Simulation summary

Pb₃ZnO₄ in P4mm, +1% axial strain along [100] at fixed cross-section; PBE+D3(BJ); ⟨dNN⟩: 2.230 Å; distance from oxygen to the closest atom in its first coordination shell: 2.041 Å; longest O bond length in the first coordination shell: 2.363 Å
B₂NP in P-6m2, external pressure of 4 GPa; LDA; effective mass of electrons: 0.09 m_0
Ge4OS3 in Pm, -0.8% uniaxial strain along [010]; rev-vdW-DF2; computed bandgap energy: 0.91 eV
Nb₂TiWO₈ in Pm, +0.5% uniaxial deformation along [001]; GGA-PBEsol; unit-cell edge length a: 4.820 Å; cell length b: 2.864 Å; unit cell dimension c: 9.739 Å; ρ: 6.739 g cm⁻³; ⟨dNN⟩: 1.981 Å; distance from tungsten to the closest atom in its first coordination shell: 1.952 Å
CsCl-type HgLa in Pm-3m, biaxially strained by +3% in the (001) plane; r²SCAN; ρ: 9.400 g cm⁻³; ⟨dNN⟩: 3.394 Å; distance from lanthanum to the closest atom in its first coordination shell: 3.394 Å; longest La bond length in the first coordination shell: 3.394 Å; strain perpendicular to the (001) plane: -4.803 %
VAsBr in P3m1; r2SCAN+rVV10; DOS near EF (about ±0.2 eV): 0.475 states/eV per atom; average vF: 1.557 10⁵ m/s; spin polarisation of the electronic states near the Fermi level: 65.86 %; maximum local spin moment: 1.110 Bohr magnetons
Ga₂In₂PAs₃ in R3m; PET-OMat-S (machine-learned potential); average volume per atom: 25.9 Å³ per atom
hcp Ru, external pressure of 8 GPa; GGA-PBEsol; unit-cell edge length a: 2.669 Å; unit cell dimension c: 4.223 Å; ρ: 12.88 g cm⁻³; ⟨dNN⟩: 2.614 Å; distance from ruthenium to the closest atom in its first coordination shell: 2.614 Å; longest Ru bond length in the first coordination shell: 2.669 Å [experimental value: Ru (cph, P63/mmc) at ambient pressure: density 12.45 g/cm³ (293 K); Ru (hcp, P63/mmc) at ambient pressure: a = 2.704, c = 4.281 Å]
Ge₂BiGaS₅ in P3m1, external pressure of 1.5 GPa; rev-vdW-DF2 (remark: doubtful: the gap is so narrow that the bands may be inverted); hole eff. mass (directional harmonic avg.): 0.407 m_0
RuCoHfSi₂ in Cmme; PET-OMat-S (machine-learned potential) (remark: without LO-TO splitting); highest-frequency Γ mode without LO–TO splitting: 499 cm^-1
VO₂ in Pnma, strained +3.6% in shear between [100] and [001]; GGA-PBEsol; computed bandgap energy: 0.00 eV [experimental value: unstrained VO2 (monoclinic M1, P21/c): band gap 0.7 eV (approximate, insulating phase below 68 C)]
ScInN2 in P4/mmm; WC; effective mass of electrons: 0.12 m_0
GeSiO₄ in I-4, biaxially strained by +1.5% in the (001) plane; HSE06@PBE; computed lowest direct bandgap: 6.519 eV
SnHfSeS₃, atomically thin sheet, -0.8% in-plane uniaxial strain perpendicular to the shortest lattice vector; GGA-PBE; ΔE vs. the undeformed cell: 0.529 meV per atom; 2D uniaxial stress σ (positive in tension): -0.454 N/m
NbSSe in P-3m1; PBE+D3(BJ); average volume per atom: 20.0 Å³ per atom
VWGe2Si2 in P4/mmm, -1% biaxial strain in the (001) plane; optB88-vdW; computed bandgap energy: 0.00 eV
NiAgIn in P3m1, on the lattice of NiCuIn; GGA-PBE; DOS near EF (about ±0.4 eV): 0.451 states/eV per atom
In2Cu3Sn2 in C2/m; LDA (VWN); DOS near EF (about ±0.2 eV): 0.407 states/eV per atom
In₂CdSiO₄ in P-3m1; PBE+D3(BJ); ρ: 6.180 g cm⁻³; ⟨dNN⟩: 2.017 Å; unit-cell edge length a: 2.989 Å; unit cell dimension c: 15.08 Å; average nearest-neighbor distance at the 6-coordinate Si site: 1.919 Å
fluorite-type CoSi2 in Fm-3m, +1% uniaxial strain along [111]; GFN1-xTB (tight binding) (remark: without LO-TO splitting); highest-frequency Γ mode without LO–TO splitting: 335 cm^-1
Ti₃HfO₈ in Pm, biaxially strained by +2% in the (001) plane; GW (G0W0 from PBE); computed bandgap energy: 4.74 eV
Ru₃LaSi₂ in P6/mmm, ε_biax = +2% in the (10-10) plane, all other strains zero; r²SCAN; DOS near EF (about ±0.2 eV): 0.917 states/eV per atom
Cr₂CuScS₄ in P4/mmm; HSE06; maximum local spin moment: 2.482 Bohr magnetons
NiCoRu in I4mm; MACE-MPA-0 (machine-learned potential); bulk modulus B: 227 GPa
Mn₂LaCaO₆ in Fm-3m; GGA-PBE; computed bandgap energy: 0.00 eV
ZnTe in F-43m, biaxially strained by +2.4% in the (001) plane; Stillinger-Weber (force field) (remark: without LO-TO splitting); highest-frequency Γ mode without LO–TO splitting: 277 cm^-1 [experimental value: unstrained ZnTe (zinc blende, F-43m): highest zone-centre phonon 177 cm⁻¹ (single crystal, 300 K, off-resonance Raman)]
NiO in Pmn2₁, constrained to the SnO lattice; rVV10; ⟨dNN⟩: 1.813 Å; average nearest-neighbor distance at the 3-coordinate Ni site: 1.828 Å
GaInO₃ in Cm, +1% uniaxial deformation along [001]; GGA-PBEsol; ΔE vs. the undeformed cell: 0.476 meV per atom; axial stress under uniaxial loading (tensile positive): 1.331 GPa
Sb2GaP3 in P-6m2; MACE-MPA-0 (machine-learned potential); lowest optical-branch frequency at the BZ center (negative for an imaginary mode): 50.97 cm^-1
YGaO3 in R32, R32 order with 71% unlike pairs; MACE-MPA-0 (machine-learned potential); average volume per atom: 12.5 Å³ per atom
VNbLi₂F₆ in R3; GGA-PBEsol (remark: doubtful); computed lowest direct bandgap: 0.537 eV
Sc₂Ga₅InN₈ in P-42m, -1% uniaxial deformation along [001]; PET-OMAD-S (machine-learned potential); average volume per atom: 12.5 Å³ per atom